Computed values

## YZr2N3 (I4/mmm, No. 139), +1% equibiaxial strain in (001)
DFT (r2SCAN) results
remark: without LO-TO splitting
highest Γ-point phonon frequency: 506 cm-1

## CoBiS (Pmn21, No. 31)
DFT (r2SCAN) results
remark: without LO-TO splitting
highest Γ-point phonon frequency: 325 cm-1

## ordered In0.5Ga0.5As (Cm, No. 8)
MACE-MPA-0 (machine-learned potential) results
remark: without LO-TO splitting
highest Γ-point phonon frequency: 235 cm-1

## Y4AgAl3 (Pmmm, No. 47)
DFT (PBEsol) results
remark: without LO-TO splitting
highest Γ-point phonon frequency: 271 cm-1

## CrMo3Ru2 (R-3m, No. 166), +2.4% biaxial (11-20) strain at constant perpendicular cell length
DFT (PBEsol) results
remark: without LO-TO splitting
highest Γ-point phonon frequency: 364 cm-1

## Sr3Ca3Pt3Ag2Au (C2, No. 5), -1.2% equibiaxial strain in (100)
DFT (r2SCAN) results
remark: without LO-TO splitting
highest Γ-point phonon frequency: 189 cm-1

## MgTiAuZn (F-43m)
PBEsol+SOC results
remark: without LO-TO splitting
highest Γ-point phonon frequency: 273 cm-1

## RbMgAuSe2 (P2/c, No. 13)
DFT (r2SCAN) results
remark: without LO-TO splitting
highest Γ-point phonon frequency: 332 cm-1

## Ag5Al (P4/mmm, No. 123), 1.5 GPa
EAM (force field) results
remark: without LO-TO splitting
highest Γ-point phonon frequency: 253 cm-1

## Rb2Au2HfS4 (C222, No. 21), at the lattice parameters of Rb2Ag2HfS4
PET-OMat-S (machine-learned potential) results
remark: without LO-TO splitting
highest Γ-point phonon frequency: 353 cm-1

## Sr2Bi2O2Te3 (C2/m, No. 12)
DFT (PBEsol) results
remark: without LO-TO splitting
highest Γ-point phonon frequency: 492 cm-1

## CuAlI4 (I-4)
PET-OMAD-S+D3(BJ) (machine-learned potential) results
remark: without LO-TO splitting
highest Γ-point phonon frequency: 322 cm-1

## famatinite Cu3SbS4 (I-42m, No. 121), -1% [100] uniaxial strain
SevenNet-l3i5 (machine-learned potential) results
remark: without LO-TO splitting
highest Γ-point phonon frequency: 307 cm-1
experimental value: Cu3SbS4 (I-42m): highest zone-centre phonon 340 cm⁻¹ (nanostructure, micro-Raman)

## Hf2WPd (P4/mmm), +1.5% uniaxial strain along [110]
hybrid DFT (HSE06) results
remark: without LO-TO splitting
highest Γ-point phonon frequency: 168 cm-1

## Sn5Ge2Si3 (Imm2), -2.4% biaxial strain in the (100) plane, other dimensions held
DFT (r2SCAN) results
remark: without LO-TO splitting
highest Γ-point phonon frequency: 428 cm-1

## Hg2InAlI4 (P1, No. 1), +2.25% equibiaxial strain in (001)
DFT (r2SCAN) results
remark: without LO-TO splitting
highest Γ-point phonon frequency: 332 cm-1

## Na2GeBr4 (Cmmm, No. 65)
MACE-MPA-0 (machine-learned potential) results
remark: without LO-TO splitting
highest Γ-point phonon frequency: 188 cm-1

## GaAl3BAs5 (R3m, No. 160)
hybrid DFT (HSE06) results
remark: without LO-TO splitting
highest Γ-point phonon frequency: 647 cm-1

## InBSb2 (P-4m2), +1% uniaxial strain along [100]
DFT (PBEsol) results
remark: without LO-TO splitting
highest Γ-point phonon frequency: 491 cm-1

## GaN (R3m), -1.6% biaxial strain in the (0001) plane
DFT (PBEsol) results
remark: without LO-TO splitting
highest Γ-point phonon frequency: 718 cm-1
experimental value: unstrained GaN (F-43m): highest zone-centre phonon 552 cm⁻¹

## Ti2MoPd (P4/mmm, No. 123)
MACE-MPA-0 (machine-learned potential) results
remark: without LO-TO splitting
highest Γ-point phonon frequency: 263 cm-1

## K2LiYI6 (Fm-3m, No. 225)
SevenNet-0 (machine-learned potential) results
remark: without LO-TO splitting
highest Γ-point phonon frequency: 161 cm-1

## In2AsN (P4/mmm), at 8 GPa
DFT (PBEsol) results
remark: without LO-TO splitting
highest Γ-point phonon frequency: 292 cm-1

## Mo2Sn3Si (Fmm2)
PET-OMat-S (machine-learned potential) results
remark: without LO-TO splitting
highest Γ-point phonon frequency: 244 cm-1